First-principles data

crystal; symmetry; system; lab value; functional; remark; result
WSSe; R3m; -; WSSe (alloy, P63/mmc): optical gap = 1.77 eV (1 layer, micro-photoluminescence peak); GW (G0W0 from PBEsol); -; calculated minimum direct band gap 2.261 eV
AgCuCl2; P3m1; (0001) biaxial strain, ε = +2.4%; -; r2SCAN; -; electron effective mass 0.28 m₀
TiMoN2; Pmm2; (100) biaxial strain, ε = +2%; -; PBEsol; -; calculated bandgap energy 0.00 eV
CsAsCl4; Cmmm; -; -; r2SCAN; -; cell volume per atom 34.9 Å3/atom
Sr2NbRuO6; I4/m; -; -; RPBE; -; net magnetic moment μ 0.10 μ_B/atom
Pb2InNbO6; Amm2; -; -; r2SCAN; doubtful; electron effective mass 0.91 m₀
IrTe2; C2/m; -; IrTe2 (C2): volume = 23.77 Å³/atom (100 K, diffraction); PBE+D3(BJ); -; cell volume per atom 23.6 Å3/atom
2H-AlP; -; (11-20) biaxial strain, ε = -3.6%; -; GFN1-xTB (tight binding); -; "energy difference ΔE with respect to the unstrained lattice 23.81 meV per atom; half-trace of the in-plane stress tensor (compression negative) -4.843 GPa"
Ta3CrSe8; -; atomically thin sheet; -; LDA; doubtful; net magnetic moment μ 0.12 μ_B/atom
Y3InN4; R-3m; -1.6% uniaxial strain along [0001]; -; LAK; -; calculated minimum direct band gap 2.093 eV
Ag5CuSn2; Pm; +3% [100] uniaxial strain; -; PBE; -; "electronic density of states near the Fermi level (within about 0.2 eV) 0.308 states/eV per atom; energy difference ΔE with respect to the unstrained lattice 3.167 meV per atom; applied uniaxial stress (σ > 0 for tension) 1.571 GPa"
Cu4TiS4; I-42m; (001) biaxial strain, ε = -3%; -; PBEsol; -; calculated bandgap energy 1.38 eV
Mo3VTe8; P-6m2; +1.5% biaxial strain in the (0001) plane; -; rev-vdW-DF2; -; "length of lattice vector a 3.599 angstrom; c-axis lattice parameter 27.51 angstrom; density 7.317 g/cc; avg. NN distance rNN 2.733 angstrom; shortest Mo–neighbor distance in the first coordination shell 2.742 angstrom; distance from molybdenum to the furthest atom in its first coordination sphere 2.744 angstrom"
L11 CoPt; -; -; -; EAM (force field); -; compression modulus 234 GPa
NiPS4; C2/m; -; -; optB88-vdW; -; net magnetic moment μ 0.07 μ_B/atom
SiO2; P6222; +0.5% uniaxial strain along [0001]; -; PBE; -; mean transverse strain ε_trans -0.204 %